Within GGA-PBEsol, Ru2NiGe2Si in P3m1 (at 3 GPa) is found to have a unit-cell edge length a of 4.149 angstrom, a c-axis length of 5.142 angstrom, a theoretical density of 9.405 g/cc, a mean nearest-neighbor separation of 2.491 angstrom, a smallest first-neighbour distance of germanium of 2.473 angstrom and a longest center-to-vertex distance in the Ge coordination polyhedron of 2.996 angstrom. GeHfO$_{4}$ in Cmmm (uniaxial strain ∥ [001]: -2.4%) was studied in GGA-PBE, where its unit-cell edge length a equals 6.664 angstrom, its lattice parameter b equals 6.745 angstrom, its c-axis length equals 3.004 angstrom, its theoretical density equals 7.750 g/cc, its mean nearest-neighbor separation equals 1.958 angstrom and its smallest first-neighbour distance of hafnium equals 2.054 angstrom. Within r²SCAN, ZrSi$_{2}$O$_{6}$ in C222 (at 1.5 GPa) is found to have a unit-cell edge length a of 5.143 angstrom, a lattice parameter b of 9.841 angstrom, a c-axis length of 5.973 angstrom, a theoretical density of 2.674 g/cc and a mean nearest-neighbor separation of 1.647 angstrom. MgZnO$_{2}$ in P4/mmm (ε$_{biax}$ = +2% in the (001) plane) was studied in GGA-PBE, where its unit-cell edge length a equals 3.101 angstrom, its c-axis length equals 4.216 angstrom, its theoretical density equals 4.984 g/cc, its mean nearest-neighbor separation equals 2.108 angstrom, its smallest first-neighbour distance of magnesium equals 2.108 angstrom and its longest center-to-vertex distance in the Mg coordination polyhedron equals 2.193 angstrom. Within GGA-PBE, MgCdZnTe$_{3}$ in P3m1 is found to have a unit-cell edge length a of 4.543 angstrom, a c-axis length of 11.20 angstrom, a theoretical density of 4.851 g/cc, a mean nearest-neighbor separation of 2.759 angstrom, a smallest first-neighbour distance of magnesium of 2.796 angstrom and a longest center-to-vertex distance in the Mg coordination polyhedron of 2.813 angstrom. BaSnF4 in P4/nmm was studied in PBE+D3(BJ), where its unit-cell edge length a equals 4.395 angstrom, its c-axis length equals 10.88 angstrom, its theoretical density equals 5.249 g/cc, its mean nearest-neighbor separation equals 2.343 angstrom, its smallest first-neighbour distance of tin equals 2.091 angstrom and its longest center-to-vertex distance in the Sn coordination polyhedron equals 2.288 angstrom. In the lab, BaSnF4 (P4/nmm) shows a = 4.352 Å (298 K, neutron powder diffraction) and a density of 5.15 g/cm³ (tetragonal, X-ray density). Within PBE+D3(BJ), zirconium silicon telluride in P4/nmm (uniaxial strain ∥ [110]: -1%) is found to have a unit-cell edge length a of 3.671 angstrom, a c-axis length of 9.116 angstrom, a theoretical density of 6.676 g/cc, a mean nearest-neighbor separation of 2.750 angstrom, a smallest first-neighbour distance of silicon of 2.584 angstrom and a longest center-to-vertex distance in the Si coordination polyhedron of 2.794 angstrom. Experimentally, unstrained ZrSiTe (P4/nmm) has a = 3.7, c = 9.51 Å. Experimentally, unstrained ZrSiTe (tetragonal, P4/nmm) has a density of 6.309 g/cm³ (X-ray density from lattice parameters). Al$_{2}$B$_{4}$N$_{5}$P in P3m1 (at 1.5 GPa) was studied in r²SCAN+D3(BJ), where its unit-cell edge length a equals 2.850 angstrom, its c-axis length equals 19.68 angstrom, its theoretical density equals 2.378 g/cc, its mean nearest-neighbor separation equals 1.657 angstrom, its smallest first-neighbour distance of aluminum equals 1.647 angstrom and its longest center-to-vertex distance in the Al coordination polyhedron equals 1.653 angstrom. Within GGA-PBEsol, InGaNAs in R3m (-1% biaxial strain in the (11-20) plane) is found to have a unit-cell edge length a of 3.595 angstrom, a c-axis length of 19.65 angstrom, a theoretical density of 6.112 g/cc, a mean nearest-neighbor separation of 2.216 angstrom, a smallest first-neighbour distance of nitrogen of 2.108 angstrom and a longest center-to-vertex distance in the N coordination polyhedron of 2.154 angstrom. Within rev-vdW-DF2, ZrWSn$_{2}$S$_{4}$ in P-6m2 (ε$_{biax}$ = +0.75% in the (0001) plane) is found to have a unit-cell edge length a of 3.369 angstrom, a c-axis length of 18.19 angstrom, a theoretical density of 5.951 g/cc, a mean nearest-neighbor separation of 2.531 angstrom, a smallest first-neighbour distance of zirconium of 2.554 angstrom and a longest center-to-vertex distance in the Zr coordination polyhedron of 2.554 angstrom. Zr4Ti2NbN7 in R-3m (-0.5% biaxial strain in the (0001) plane) was studied in GGA-PBE, where its unit-cell edge length a equals 3.152 angstrom, its c-axis length equals 54.50 angstrom, its theoretical density equals 6.924 g/cc, its mean nearest-neighbor separation equals 2.222 angstrom, its smallest first-neighbour distance of niobium equals 2.222 angstrom and its longest center-to-vertex distance in the Nb coordination polyhedron equals 2.222 angstrom. TaNb$_{4}$N$_{5}$ in Amm2 (ε$_{biax}$ = +1.6% in the (001) plane) was studied in r²SCAN, where its unit-cell edge length a equals 2.925 angstrom, its lattice parameter b equals 2.998 angstrom, its c-axis length equals 25.32 angstrom, its theoretical density equals 9.310 g/cc, its mean nearest-neighbor separation equals 2.235 angstrom and its smallest first-neighbour distance of nitrogen equals 2.215 angstrom. Within GGA-PBEsol, cadmium pyroantimonate in Fd-3m (remark: doubtful) is found to have a unit-cell edge length a of 10.33 angstrom. When Cd2Sb2O7 (Fd-3m) is measured, a = 10.257 Å (powder, X-ray diffraction). Within PBE+D3(BJ), Mn$_{2}$Sb$_{2}$Te$_{5}$ in P-3m1 (uniaxial strain ∥ [11-20]: -0.75%) is found to have a unit-cell edge length a of 4.138 angstrom, a c-axis length of 16.73 angstrom, a theoretical density of 6.666 g/cc, a mean nearest-neighbor separation of 2.897 angstrom, a smallest first-neighbour distance of tellurium of 2.837 angstrom and a longest center-to-vertex distance in the Te coordination polyhedron of 3.166 angstrom. Within GGA-PBE, SnSiGe2 in P3m1 (-2% biaxial strain in the (0001) plane) is found to have a unit-cell edge length a of 4.075 angstrom, a c-axis length of 6.951 angstrom, a theoretical density of 4.851 g/cc, a mean nearest-neighbor separation of 2.507 angstrom, a smallest first-neighbour distance of silicon of 2.475 angstrom and a longest center-to-vertex distance in the Si coordination polyhedron of 2.624 angstrom. WMoAl$_{10}$ in P312 (uniaxial strain ∥ [1-100]: -0.5%) was studied in GGA-PBE, where its unit-cell edge length a equals 4.895 angstrom, its c-axis length equals 8.892 angstrom, its theoretical density equals 4.931 g/cc, its mean nearest-neighbor separation equals 2.753 angstrom, its smallest first-neighbour distance of molybdenum equals 2.750 angstrom and its longest center-to-vertex distance in the Mo coordination polyhedron equals 2.836 angstrom.